{"compound": "ordered Cd0.75Hg0.25Te", "space_group": "P-4m2, #115", "system": "selenium replacing tellurium (next to 2 Cd and 2 Hg), Se doping level: 12.5%", "method": "r2SCAN meta-GGA", "calculated widest gap near the Fermi level [eV]": 0.641, "calculated gap between filled and empty levels [eV]": 0.641, "measured": "Cd0.75Hg0.25Te (alloy, F-43m): optical gap = 1.15 eV (film, electrodeposited as x = 0.72, annealed at 300 C with Hg loss, optical absorption)"}
{"compound": "Rb2TeO4", "space_group": "I4/mmm", "system": "neutral H interstitial, 35-atom cell", "method": "r²SCAN+D3(BJ)", "calculated widest gap near the Fermi level [eV]": 1.492, "calculated gap between filled and empty levels [eV]": 0.000}
{"compound": "MgNiO2", "space_group": "Pmmm, #47", "method": "DD-RSH-CAM", "calculated widest gap near the Fermi level [eV]": 5.452, "calculated gap between filled and empty levels [eV]": 5.452, "largest spin moment on one atom [μB]": 1.812}
{"compound": "InGaAl4As6", "space_group": "Cm, #8", "system": "neutral arsenic monovacancy (site 1 of 6), 36 atoms per supercell", "method": "HSE06 hybrid DFT", "calculated widest gap near the Fermi level [eV]": 0.711, "calculated gap between filled and empty levels [eV]": 0.514, "net spin moment of the cell [μB]": 1, "largest spin moment on one atom [μB]": 0.190}
{"compound": "Lu4Zr3O12", "space_group": "P-1, #2", "method": "HSE06 hybrid DFT", "calculated widest gap near the Fermi level [eV]": 5.851, "calculated gap between filled and empty levels [eV]": 5.851}
{"compound": "Ag3SbF12", "space_group": "P-1, #2", "system": "neutral fluorine interstitial, 32 atoms per supercell", "method": "HSE06 hybrid DFT", "calculated widest gap near the Fermi level [eV]": 0.655, "calculated gap between filled and empty levels [eV]": 0.655, "net spin moment of the cell [μB]": 1, "largest spin moment on one atom [μB]": 0.665}
{"compound": "Na3BrI2", "space_group": "Immm, #71", "system": "neutral sodium monovacancy (site 2 of 2), 30 atoms per supercell", "method": "DFT (PBEsol)", "calculated widest gap near the Fermi level [eV]": 3.571, "calculated gap between filled and empty levels [eV]": 0.000}
{"compound": "Sn2PtS3Se3", "space_group": "P3m1, #156", "system": "germanium replacing tin (site 2 of 2), sublattice concentration 1/8", "method": "HSE06+D3(BJ)", "calculated widest gap near the Fermi level [eV]": 0.540, "calculated gap between filled and empty levels [eV]": 0.540}
{"compound": "Cd2SnSe4", "space_group": "I-42m, #121", "system": "aluminum replacing cadmium, sublattice concentration 1/10", "method": "HSE06 hybrid DFT", "calculated widest gap near the Fermi level [eV]": 1.792, "calculated gap between filled and empty levels [eV]": 0.000}
{"compound": "In2Al5As5Sb2", "space_group": "Cm, #8", "method": "HSE06 hybrid DFT", "calculated widest gap near the Fermi level [eV]": 1.173, "calculated gap between filled and empty levels [eV]": 1.173}
{"compound": "TlMnSbI6", "space_group": "P312, #149", "system": "neutral hydrogen interstitial defect, 27 atoms per supercell", "method": "HSE06 hybrid DFT", "calculated widest gap near the Fermi level [eV]": 2.315, "calculated gap between filled and empty levels [eV]": 2.315, "net spin moment of the cell [μB]": 14, "largest spin moment on one atom [μB]": 4.691}
{"compound": "Na3TeH", "space_group": "Pm-3m, #221", "method": "HISS", "calculated widest gap near the Fermi level [eV]": 3.900, "calculated gap between filled and empty levels [eV]": 3.900}
{"compound": "barium zirconium oxide (BaZrO3)", "space_group": "I4/mcm, #140", "system": "calcium replacing zirconium, Ca doping level: 25%", "method": "r2SCAN meta-GGA", "calculated widest gap near the Fermi level [eV]": 3.643, "calculated gap between filled and empty levels [eV]": 0.000, "measured": "undoped BaZrO3 (cubic perovskite, Pm-3m): band gap = 5.3 eV"}
{"compound": "rocksalt magnesium selenide", "space_group": "Fm-3m, #225", "method": "HSE06 hybrid DFT", "calculated widest gap near the Fermi level [eV]": 2.654, "calculated gap between filled and empty levels [eV]": 2.654, "measured": "MgSe (zinc blende, F-43m): band gap = 4.05 eV (300 K)"}
{"compound": "MgSnC2O6", "space_group": "R-3, #148", "method": "DSH", "calculated widest gap near the Fermi level [eV]": 6.245, "calculated gap between filled and empty levels [eV]": 6.245}
{"compound": "Sc2In3AlN6", "space_group": "Pmm2", "method": "HSE06 hybrid DFT", "calculated widest gap near the Fermi level [eV]": 2.001, "calculated gap between filled and empty levels [eV]": 2.001}
{"compound": "tin oxalate (SnC2O4)", "space_group": "C2/c, #15", "system": "boron replacing carbon, sublattice concentration 1/12", "method": "r²SCAN+rVV10", "calculated widest gap near the Fermi level [eV]": 2.417, "calculated gap between filled and empty levels [eV]": 0.000}
{"compound": "La2SiO5", "space_group": "P21/c", "system": "H substituting for O (site 4 of 5), 1 in 40", "method": "DFT (PBEsol)", "calculated widest gap near the Fermi level [eV]": 3.992, "calculated gap between filled and empty levels [eV]": 0.370, "measured": "La2SiO5 (P21/c): optical gap = 4.94 eV (undoped, indirect-allowed Tauc plot, diffuse reflectance)"}
{"compound": "zinc-blende SnC", "space_group": "F-43m", "method": "HSE06@PBE", "calculated widest gap near the Fermi level [eV]": 1.470, "calculated gap between filled and empty levels [eV]": 1.470}
{"compound": "NaCl-type gallium mononitride", "system": "bismuth replacing gallium, sublattice concentration 1/27", "method": "HSE06 hybrid DFT", "calculated widest gap near the Fermi level [eV]": 1.877, "calculated gap between filled and empty levels [eV]": 1.877, "measured": "undoped GaN (P63mc): band gap = 3.3 eV (298 K)"}
{"compound": "Ra2CaBi2", "space_group": "Cc, #9", "system": "strontium replacing radium (5-fold site), sublattice concentration 1/12", "method": "HSE06 hybrid DFT", "calculated widest gap near the Fermi level [eV]": 0.997, "calculated gap between filled and empty levels [eV]": 0.997}
{"compound": "ordered In0.75Ga0.25As", "space_group": "Cm, #8", "method": "HSE06 hybrid DFT", "calculated widest gap near the Fermi level [eV]": 0.338, "calculated gap between filled and empty levels [eV]": 0.338, "measured": "In0.75Ga0.25As (alloy, F-43m): band gap = 0.57 eV (13 K, photoluminescence)"}
{"compound": "WMo3Se4Te4", "space_group": "Pmm2, #25", "system": "iron replacing molybdenum (site 3 of 3), sublattice concentration 1/6", "method": "HSE12", "calculated widest gap near the Fermi level [eV]": 0.859, "calculated gap between filled and empty levels [eV]": 0.859}
{"compound": "In2GaBAs4", "space_group": "Pmm2", "method": "HSE06 hybrid DFT", "calculated widest gap near the Fermi level [eV]": 0.537, "calculated gap between filled and empty levels [eV]": 0.537}